First-principles data

non-SCC DFTB (tight binding) run on low cristobalite (SiO2), under 6 GPa finished: cell volume per atom = 10.3 A^3/atom [experimental value: SiO2 (P41212) at ambient pressure: volume 14.35 Å³/atom (diffraction)]
PBEsol run on marcasite-type OsSb2, -1% [100] uniaxial strain finished: cell volume per atom = 21.2 A^3/atom [experimental value: unstrained OsSb2 (Pnnm): volume 20.95 Å³/atom (diffraction)]
PBE run on Ge finished: cell volume per atom = 23.9 A^3/atom [experimental value: volume 22.63 Å³/atom (diffraction)]
PBEsol run on SrCaZrMnO6 [Pmmm] finished: cell volume per atom = 12.2 A^3/atom
PET-OMat-S (machine-learned potential) run on Mo3InTe3 [P63/m], +0.5% (11-20) biaxial strain finished: cell volume per atom = 26.7 A^3/atom
PBEsol run on KBaH3 [Pm-3m] finished: cell volume per atom = 19.9 A^3/atom
PBE run on ZrNb2N3 [Immm], +2.4% (100) biaxial strain finished: cell volume per atom = 11.6 A^3/atom
MACE-MPA-0 (machine-learned potential) run on TiNiSi2 [P4/mmm] finished: cell volume per atom = 12.5 A^3/atom